Calculated properties

[LDA] Mo2S2SeTe, substitutional As impurity at the S site (site 2 of 2) in a sheet, 12.5% As: computed largest E_g near the Fermi energy = 1.060 eV, computed gap between the highest occupied and lowest unoccupied levels = 0.028 eV
[HSE06] Zn4P6N12O (space group I-43m, no. 217), substitutional In impurity at the Zn site, 1 in 8: computed largest E_g near the Fermi energy = 2.166 eV, computed gap between the highest occupied and lowest unoccupied levels = 1.280 eV, net spin magnetic moment per cell = 1 Bohr magnetons, maximum spin magnetic moment on a single atom = 0.188 Bohr magnetons
[HSE06] CrLaP2O8 (space group P-3, no. 147): computed largest E_g near the Fermi energy = 5.328 eV, computed gap between the highest occupied and lowest unoccupied levels = 5.328 eV, maximum spin magnetic moment on a single atom = 2.586 Bohr magnetons
[WC] AgFeZr2F11 (space group C2/m), Hf substituting for Zr, 1 in 4: computed largest E_g near the Fermi energy = 1.835 eV, computed gap between the highest occupied and lowest unoccupied levels = 0.180 eV
[PBEsol+U] VTiO4 (space group Pca2_1, no. 29), substitutional Cr impurity at the vanadium site, 12.5% Cr (remark: doubtful: the cells may differ in a second way, such as a distortion that only some of them made, so their differences needn't come from the stated change): computed largest E_g near the Fermi energy = 1.050 eV, computed gap between the highest occupied and lowest unoccupied levels = 1.050 eV
[M06-2X] Sc2C3N6 (space group C2/m, no. 12): computed largest E_g near the Fermi energy = 5.269 eV, computed gap between the highest occupied and lowest unoccupied levels = 5.269 eV
[HSE06] Hg4CdAs2I4 (space group P2_1, no. 4), neutral Hg vacancy (site 4 of 4), 44-atom cell: computed largest E_g near the Fermi energy = 1.357 eV, computed gap between the highest occupied and lowest unoccupied levels = 0.253 eV
[HSE06] chalcopyrite CuInSe2 (space group I-42d), W substituting for Cu, 25% W: computed largest E_g near the Fermi energy = 0.216 eV, computed gap between the highest occupied and lowest unoccupied levels = 0.000 eV; vs observed: undoped CuInSe2 (chalcopyrite, I-42d): band gap 1.04 eV (single crystal, 300 K, spectroscopic ellipsometry)
[DD-RSH-CAM] Hf3ZrO8 (space group I-42m): computed largest E_g near the Fermi energy = 7.354 eV, computed gap between the highest occupied and lowest unoccupied levels = 7.354 eV
[HSE06] CaSb2S4 (space group P1, no. 1): computed largest E_g near the Fermi energy = 1.831 eV, computed gap between the highest occupied and lowest unoccupied levels = 1.831 eV
[r²SCAN] Fe2P2O7 (space group C2/m) (remark: doubtful: the run may have ended in a false, metastable or unconverged electronic or spin state): computed largest E_g near the Fermi energy = 1.278 eV, computed gap between the highest occupied and lowest unoccupied levels = 0.374 eV
[TASK] AgScSe2 (space group P-42_1m, no. 113): computed largest E_g near the Fermi energy = 1.131 eV, computed gap between the highest occupied and lowest unoccupied levels = 1.131 eV
[PBEsol] PtSr2H6 (space group Cmce, no. 64), neutral Sr vacancy, 36-atom cell (remark: doubtful: it relaxed to a cell whose proportions differ from the given one's by over 8%): computed largest E_g near the Fermi energy = 0.848 eV, computed gap between the highest occupied and lowest unoccupied levels = 0.000 eV
[LDA] BiInO4 (space group Cmmm, no. 65), substitutional S impurity at the O site (next to 2 Bi and 1 In), 1 in 16: computed largest E_g near the Fermi energy = 1.085 eV
[DD-r2SCANH] AlInCu2O4 (space group Pmma, no. 51): computed largest E_g near the Fermi energy = 2.913 eV, computed gap between the highest occupied and lowest unoccupied levels = 2.913 eV
[HSE06] ilmenite CdSnO3 (space group R-3), Ca substituting for Cd, 1 in 8: computed largest E_g near the Fermi energy = 3.028 eV, computed gap between the highest occupied and lowest unoccupied levels = 3.028 eV; vs observed: undoped CdSnO3 (ilmenite, R-3): band gap 3.07 eV
[MN15] GeAs2Te4 (space group R-3m, no. 166): computed largest E_g near the Fermi energy = 1.530 eV, computed gap between the highest occupied and lowest unoccupied levels = 1.530 eV
[optB88-vdW] Al3Ga2In2P7 (space group R3m, no. 160), neutral Ga vacancy (site 2 of 2), 42-atom cell (remark: doubtful: the moment doesn't fit the electron count, so bands are partly filled on this k-mesh): computed largest E_g near the Fermi energy = 0.626 eV, computed gap between the highest occupied and lowest unoccupied levels = 0.000 eV
[HSE06] CdP2 (space group Pna2_1, no. 33), substitutional Hg impurity at the Cd site, 1 in 8: computed largest E_g near the Fermi energy = 2.076 eV, computed gap between the highest occupied and lowest unoccupied levels = 2.076 eV; vs observed: undoped CdP2 (P43212): band gap 2.02 eV (single crystal, 293 K)
[HSE06] MoSeTe, sheet: computed largest E_g near the Fermi energy = 1.718 eV, computed gap between the highest occupied and lowest unoccupied levels = 1.718 eV
[HISS] Ga4In4As3Sb5 (space group P1, no. 1): computed largest E_g near the Fermi energy = 0.644 eV, computed gap between the highest occupied and lowest unoccupied levels = 0.644 eV
[B1WC] GaKH (space group C2/m, no. 12) (remark: doubtful): computed largest E_g near the Fermi energy = 0.437 eV, computed gap between the highest occupied and lowest unoccupied levels = 0.437 eV
[HISS] Ni2TiHfSi2 (space group R3m, no. 160): computed largest E_g near the Fermi energy = 0.922 eV, computed gap between the highest occupied and lowest unoccupied levels = 0.922 eV
[HSE06] Cd3Hg3SeTe5 (space group P3m1), Zn substituting for Hg (next to 1 Se and 3 Te), 11.1% Zn: computed largest E_g near the Fermi energy = 0.399 eV, computed gap between the highest occupied and lowest unoccupied levels = 0.399 eV
[PBEsol] BaTeO4 (space group P21/c), H substituting for O (site 3 of 4), 1 in 32 (remark: doubtful): computed largest E_g near the Fermi energy = 1.179 eV
[r2SCAN+D4] Ag2ZnSiS4 (space group Pc), Cd substituting for Zn, 1 in 4: computed largest E_g near the Fermi energy = 2.178 eV, computed gap between the highest occupied and lowest unoccupied levels = 2.178 eV; vs observed: undoped Ag2ZnSiS4 (monoclinic, Pc): band gap 3.28 eV (direct)
[HSEsol] MgGeP2 (space group I-42d, no. 122), substitutional Cl impurity at the P site, 1 in 16: computed largest E_g near the Fermi energy = 1.082 eV, computed gap between the highest occupied and lowest unoccupied levels = 1.082 eV; vs observed: undoped MgGeP2 (sphalerite, F-43m): band gap 2.0 eV
[HSE06] beta-MoZnO4, substitutional As impurity at the Zn site, 1 in 4: computed largest E_g near the Fermi energy = 1.638 eV, computed gap between the highest occupied and lowest unoccupied levels = 1.638 eV, net spin magnetic moment per cell = 1 Bohr magnetons; vs observed: undoped MoZnO4 (wolframite, P2/c): band gap 3.22 eV
[HSE06] ordered Ga0.625Al0.375P (space group Pm, no. 6), substitutional Si impurity at the P site (site 1 of 8), 1 in 16 (remark: doubtful: a missing or small moment may come from starting with too little spin, or none): computed largest E_g near the Fermi energy = 1.622 eV, net spin magnetic moment per cell = 0.000 Bohr magnetons, maximum spin magnetic moment on a single atom = 0.000 Bohr magnetons
[rVV10] Sn7CdO8 (space group Amm2, no. 38), substitutional Bi impurity at the Sn site (site 5 of 5), 14.3% Bi: computed largest E_g near the Fermi energy = 0.221 eV, computed gap between the highest occupied and lowest unoccupied levels = 0.000 eV
[AM05] Tl2LaP2S7 (space group C2/m, no. 12): computed largest E_g near the Fermi energy = 2.082 eV, computed gap between the highest occupied and lowest unoccupied levels = 2.082 eV
[r²SCAN] MoW2S4Te2, 2D sheet: computed largest E_g near the Fermi energy = 1.422 eV, computed gap between the highest occupied and lowest unoccupied levels = 1.422 eV